MACE-MPA-0 (machine-learned potential) predicts that LaBi4ScO9 (space group Cm) (remark: without LO-TO splitting) has a top optical phonon of 552 cm⁻¹. SevenNet-0 (machine-learned potential) predicts that RbLiCoSe2 (space group I-4m2) (remark: not the ground state; without LO-TO splitting) has a top optical phonon of 308 cm⁻¹. PET-OMat-S (machine-learned potential) gives tetragonal Ba2N2Os (space group I4/mmm) (remark: without LO-TO splitting) a top optical phonon of 893 cm⁻¹. PET-OMat-S (machine-learned potential) predicts that Bi5As4Se (space group Immm) (remark: without LO-TO splitting) has a top optical phonon of 158 cm⁻¹. PBEsol predicts that monoclinic AgAuO2Sn (space group C2/c) (remark: without LO-TO splitting) has a top optical phonon of 540 cm⁻¹. PBEsol gives cubic As4Sn3 (space group P-43m) (at 1 GPa) (remark: without LO-TO splitting) a top optical phonon of 224 cm⁻¹. SevenNet-l3i5+D3(BJ) (machine-learned potential) predicts that MgCdBe2Se4 (space group P3m1) (remark: without LO-TO splitting) has a top optical phonon of 602 cm⁻¹. PBEsol predicts that Sc2BC2 (space group I4/mmm) (+0.75% biaxial strain in the (001) plane) (remark: without LO-TO splitting) has a top optical phonon of 1325 cm⁻¹. PET-OMat-S (machine-learned potential) predicts that monoclinic AlAs5In5N (space group Cm) (remark: without LO-TO splitting) has a top optical phonon of 605 cm⁻¹. MACE-MPA-0 (machine-learned potential) gives monoclinic Fe5Pd2Pt2 (space group C2/m) (remark: without LO-TO splitting) a top optical phonon of 211 cm⁻¹. PBEsol gives Fe2S3 (space group P-31c) (remark: without LO-TO splitting) a top optical phonon of 398 cm⁻¹. PET-OMat-S (machine-learned potential) gives tetragonal H5K2Sc (space group P4/mmm) (remark: without LO-TO splitting) a top optical phonon of 1558 cm⁻¹. PET-OMat-S (machine-learned potential) predicts that orthorhombic In3Rh4Sc (space group Pmmm) (remark: without LO-TO splitting) has a top optical phonon of 233 cm⁻¹. PBEsol gives tetragonal ordered In0.2Ga0.4Al0.4P (space group I-4m2) (-1.5% biaxial strain in the (001) plane) (remark: without LO-TO splitting) a top optical phonon of 458 cm⁻¹. r²SCAN+D3(BJ) gives triclinic C12H12N2Te2 (space group P-1) (at 2 GPa) (remark: without LO-TO splitting) a top optical phonon of 3227 cm⁻¹. PBEsol gives tetragonal GeRh2SiSr (space group P4/nmm) (remark: without LO-TO splitting) a top optical phonon of 378 cm⁻¹. SevenNet-0 (machine-learned potential) gives rhombohedral Al5N2P2Sb (space group R3m) (remark: without LO-TO splitting) a top optical phonon of 638 cm⁻¹. PET-OMAD-S (machine-learned potential) predicts that rhombohedral Ag2AuInSc4 (space group R-3m) (remark: without LO-TO splitting) has a top optical phonon of 213 cm⁻¹. EAM (force field) predicts that cubic CuMg2 (space group Fm-3m) (remark: without LO-TO splitting) has a top optical phonon of 229 cm⁻¹. PET-OMat-S (machine-learned potential) predicts that rhombohedral Br6KTc (space group R-3) (remark: without LO-TO splitting) has a top optical phonon of 208 cm⁻¹. PBEsol predicts that tetragonal Ga5IrU (space group P4/mmm) (+1.5% uniaxial strain along [100], other dimensions held) (remark: without LO-TO splitting) has a top optical phonon of 247 cm⁻¹. optB86b-vdW predicts that VMo3 (space group Fm-3m) (remark: without LO-TO splitting) has a top optical phonon of 274 cm⁻¹. PET-OMat-S (machine-learned potential) predicts that CuAu-ordered CuInS2 (space group P-4m2) (remark: without LO-TO splitting) has a top optical phonon of 289 cm⁻¹. In experiments on CuInS2 (I-42d), the highest zone-centre phonon is 328 cm⁻¹ (infrared spectroscopy). SevenNet-l3i5 (machine-learned potential) gives monoclinic AgCu2Sn6 (space group C2/m) (remark: without LO-TO splitting) a top optical phonon of 136 cm⁻¹. PET-OMat-S (machine-learned potential) predicts that orthorhombic Co4Sc3Si4 (space group Immm) (remark: without LO-TO splitting) has a top optical phonon of 407 cm⁻¹. PET-MAD-S 1.6+D3(BJ) (machine-learned potential) gives monoclinic Hg3Se4Te2Zn3 (space group Cm) (remark: without LO-TO splitting) a top optical phonon of 213 cm⁻¹. PBE0 gives tetragonal Bi2ClGdO4 (space group P4/mmm) (-3% biaxial strain in the (001) plane) (remark: without LO-TO splitting) a top optical phonon of 581 cm⁻¹. PET-OMat-S (machine-learned potential) predicts that cubic AlNiRu2 (space group Fm-3m) (remark: without LO-TO splitting) has a top optical phonon of 328 cm⁻¹. MACE-MPA-0 (machine-learned potential) gives orthorhombic Ba4O8RuTi (space group Cmmm) (remark: without LO-TO splitting) a top optical phonon of 635 cm⁻¹. PBEsol predicts that orthorhombic CdMg3P3Rb (space group Pmm2) (remark: without LO-TO splitting) has a top optical phonon of 355 cm⁻¹. r2SCAN predicts that cubic GaIrMgNi (space group F-43m) (remark: without LO-TO splitting) has a top optical phonon of 339 cm⁻¹. PET-OMat-S (machine-learned potential) gives orthorhombic AuCa4Cu3 (space group Pmm2) (remark: without LO-TO splitting) a top optical phonon of 192 cm⁻¹.